DFT-HSE06 run on chalcopyrite CdSiP2 finished: theoretical least direct gap = 2.01 eV, theoretical band gap with spin-orbit coupling = 2.00 eV [expt.: smallest direct gap = 2.71 eV (chalcopyrite, 90 K, thermoreflectance), band gap = 2.15 eV (chalcopyrite)]